Within DFT-PBEsol, CaSe (space group Fm-3m) (on the lattice of PbSe) (remark: without LO-TO splitting) is found to have a highest-frequency Γ mode without LO–TO splitting of 138 cm-1. When unstrained CaSe (Fm-3m) is measured, the highest zone-centre phonon is 168 cm⁻¹ (single crystal, infrared reflection).

Within DFT-PBEsol, Ag2BiGaO4 (space group No. 164) (remark: without LO-TO splitting) is found to have a highest-frequency Γ mode without LO–TO splitting of 626 cm-1.

Within rev-vdW-DF2, MgSnF4 (space group Pmn21) (on the lattice of MgGeF4) is found to have a mean distance to the closest neighbouring atom of 2.092 Å and a Sn-site bond length averaged over the 4 nearest neighbours of 2.352 Å.

A sheet of HfPtS2Te2 (-0.75% uniaxial strain along a shortest lattice vector) was studied in DFT-PBEsol, where its work function Φ equals 4.63 eV.

TaW2 (space group No. 69) was studied in DFT-PBEsol, where its mass density equals 18.73 g/cm^3, its mean distance to the closest neighbouring atom equals 2.726 Å, its length of lattice vector a equals 3.183 Å, its lattice constant b equals 4.530 Å, its c equals 13.49 Å and its Ta-site bond length averaged over the 8 nearest neighbours equals 2.774 Å.

Ti3Cu2Al (space group Pmmn) (+2.4% uniaxial strain along [010], other dimensions held) was studied in DFT (LDA), where its electronic DOS in a window of about ±0.4 eV centered on the Fermi energy equals 0.646 states/eV per atom, its strain energy per atom equals 4.125 meV atom⁻¹ and its uniaxial stress (+ tensile, − compressive) equals 4.154 GPa.

NiCu2 (space group No. 225) was studied in DFT-PBEsol, where its cell volume per atom equals 13.0 Å3/atom.

TaNb2C3 (space group P2/m) was studied in DFT-r2SCAN, where its C-site bond length averaged over the 6 nearest neighbours equals 2.238 Å.

Nb3TaCo12 (space group No. 123) was studied in DFT-PBE, where its formation energy equals -0.19 eV atom⁻¹.

Within DFT-PBEsol, RuCoPtNi (space group No. 25) (using the FeCoPtNi cell parameters) is found to have a calculated energy gap of 0.00 eV.

CrHfCN (space group No. 123) was studied in MACE-MPA-0 (machine-learned potential), where its Hill-averaged shear modulus GH equals 157.8 GPa, its E_VRH equals 389.1 GPa, its elastic constant C11 equals 490.0 GPa, its elastic constant C12 equals 186.0 GPa, its elastic constant C13 equals 72.09 GPa and its elastic constant C33 equals 544.0 GPa.

Within DFT-PBE, B2 CoGa (space group Pm-3m) is found to have an electronic DOS in a window of about ±0.2 eV centered on the Fermi energy of 0.622 states/eV per atom.

α-ThSi2-type lanthanum disilicide was studied in DFT-r2SCAN, where its electronic DOS in a window of about ±0.2 eV centered on the Fermi energy equals 0.427 states/eV per atom.

Within DFT-HSE06, HfSnTe2Se2 (space group No. 5) (uniaxially strained by +0.75% along [100]) is found to have a calculated direct gap Eg,dir of 1.039 eV.

Within HSE06@PBE, K2CaH2I2 (space group No. 123) is found to have a calculated direct gap Eg,dir of 4.765 eV.

Within DFT-r2SCAN, Cu2PbO2 (space group C2/c) (+1.12% shear strain between [001] and [010]) is found to have a CBM effective mass of 0.41 mₑ.

TaSbO5 (space group Pm) was studied in DFT-PBE, where its static εr equals 35.1.

Pb6W2O10Br3Cl (space group No. 38) (uniaxially strained by +2% along [001]) was studied in HSE06@PBE, where its calculated direct gap Eg,dir equals 3.925 eV.

Within PET-MAD-S 1.6 (machine-learned potential), Mg2Zn2SSe3 (space group No. 156) ((0001) in-plane biaxial strain of -0.5%) is found to have a strain energy per atom of 0.397 meV atom⁻¹ and a ⟨σ∥⟩ (tension positive) of -0.543 GPa.

Within MACE-MPA-0 (machine-learned potential), NiCu3 (space group No. 12) ((001) in-plane biaxial strain of +0.75%) is found to have a strain energy per atom of 0.670 meV atom⁻¹ and a ⟨σ∥⟩ (tension positive) of 1.214 GPa.

Within DFT-PBEsol, CsLiMoS4 (space group No. 216) (remark: without LO-TO splitting) is found to have a highest-frequency Γ mode without LO–TO splitting of 498 cm-1.

Within MACE-MPA-0 (machine-learned potential), CdCu5O6 (space group No. 156) is found to have a bulk modulus of 116 GPa.

Within WC, TiTaWMo (space group No. 35) ((010) in-plane biaxial strain of +1.6%) is found to have a calculated energy gap of 0.00 eV.

WMoSe2Te2 (space group Cm) (+2.4% uniaxial strain along [010]) was studied in rev-vdW-DF2, where its CBM effective mass equals 0.54 mₑ.